DFT results

## B20 CrGe (P213), spins parallel
r2SCAN results
calculated E_gap: 0.00 eV

## ε-I4Te, uniaxial ε_[001] = +2.25%, ε⊥ = 0
rev-vdW-DF2 results
calculated E_gap: 1.39 eV

## Br4Cl2Cs2S (No. 139), in the Cs2SeCl2Br4 lattice
HSE06 results
calculated E_gap: 2.65 eV

## AgCl6Cs2Rh (No. 225)
EV93 results
calculated E_gap: 0.85 eV

## AlAs2In4P3 (No. 44)
HSE06 results
calculated E_gap: 1.17 eV

## Al2CaS4 (No. 97), -0.8% uniaxial strain parallel to [100]
r2SCAN results
calculated E_gap: 4.02 eV
observed: Al2CaS4 (Fddd): optical gap 4.83 eV (at 13 K, by optical absorption, on a single crystal)

## C16H11N3 (No. 2), at 1 gigapascals
r2SCAN results
calculated E_gap: 1.89 eV

## C4F6 (No. 166), +3% biaxial strain parallel to (0001), zero out-of-plane strain
r2SCAN results
calculated E_gap: 6.60 eV